Q: What does LAK give for Pd2LuSb [Fm-3m, no. 225]?
A: The volume per atom is 19.8 Å3/atom.

Q: What does PBE+D3 give for GaSb (biaxially strained by +2.4% in the (001) plane)?
A: The volume per atom is 30.1 Å3/atom.

Q: What does PBEsol give for AlNi [P-6m2, no. 187]?
A: The volume per atom is 12.2 Å3/atom.
Experiment gives AlNi (Pm-3m) a volume of 11.96 Å³/atom (diffraction).

Q: What does r2SCAN give for TiRuCN [P3m1]?
A: The volume per atom is 10.1 Å3/atom.

Q: What does PBE give for ZnO [F-43m]?
A: The volume per atom is 12.4 Å3/atom.
Measurements on ZnO (P63mc) find a volume of 11.90 Å³/atom (298 K, diffraction).

Task: estimate the SevenNet-l3i5 (machine-learned potential) result for rock-salt LaSb [Fm-3m].
Answer: volume per atom 35.1 Å3/atom
As measured, LaSb (Fm-3m) has a volume of 33.93 Å³/atom (diffraction).

Task: estimate the PBE result for fluorite-type Ga2Pt (biaxially strained by +1% in the (110) plane).
Answer: volume per atom 18.4 Å3/atom
In the lab, unstrained Ga2Pt (Fm-3m) shows a volume of 17.21 Å³/atom (diffraction).

Task: estimate the PBE result for Cr3Si-type OsNb3.
Answer: volume per atom 17.2 Å3/atom
As measured, it has a volume of 16.93 Å³/atom (diffraction).

Task: estimate the PBEsol result for sphalerite (ZnS) (biaxially strained by -1.5% in the (001) plane).
Answer: volume per atom 18.9 Å3/atom
When unstrained ZnS (F-43m) is measured, the volume is 19.09 Å³/atom (diffraction).

Q: What does RPBE give for AlNb [I4_1/amd, no. 141]?
A: The volume per atom is 17.2 Å3/atom.

Q: What does LDA give for ordered Zr0.5Ti0.5C [P4/mmm, no. 123]?
A: The volume per atom is 11.1 Å3/atom.

Q: What does r²SCAN+SOC give for TaMoC2 [R3m, no. 160]?
A: The volume per atom is 13.3 Å3/atom.

Task: estimate the PBEsol result for Hf2Ge [I4/mcm] (at 6 GPa).
Answer: volume per atom 18.1 Å3/atom

Task: estimate the PBEsol result for Ag2Na [Fd-3m, no. 227].
Answer: volume per atom 20.2 Å3/atom
In the lab, it shows a volume of 20.72 Å³/atom (diffraction).

Task: estimate the PBEsol result for CdTe (P = 3 GPa).
Answer: volume per atom 32.1 Å3/atom
Experiment gives CdTe (F-43m) at ambient pressure a volume of 34.01 Å³/atom (diffraction).

Q: What does PET-OMAD-S (machine-learned potential) give for zinc-blende MgSe [F-43m]?
A: The volume per atom is 26.2 Å3/atom.

Q: What does PBEsol give for RuMo [R-3m]?
A: The volume per atom is 14.4 Å3/atom.

Q: What does PET-OMAD-S (machine-learned potential) give for ZrVC2 [P4/mmm]?
A: The volume per atom is 10.8 Å3/atom.

Q: What does PET-OMAD-S (machine-learned potential) give for Ge2Si [I4_1/amd, no. 141] (biaxially strained by +1% in the (001) plane)?
A: The volume per atom is 21.9 Å3/atom.

Q: What does PBEsol give for Tl2SiF6 [Fm-3m, no. 225]?
A: The volume per atom is 16.5 Å3/atom.

Task: estimate the PET-OMAD-S (machine-learned potential) result for BaAlSiH [P3m1].
Answer: volume per atom 20.4 Å3/atom

Q: What does r2SCAN give for TiAlN [I-4m2]?
A: The volume per atom is 11.8 Å3/atom.

Q: What does PBEsol give for RuLaSi [P4/nmm, no. 129]?
A: The volume per atom is 20.8 Å3/atom.
As measured, RuLaSi (P4/nmm) has a volume of 20.92 Å³/atom (diffraction).

Q: What does PBE give for RuWN [R3m, no. 160]?
A: The volume per atom is 11.8 Å3/atom.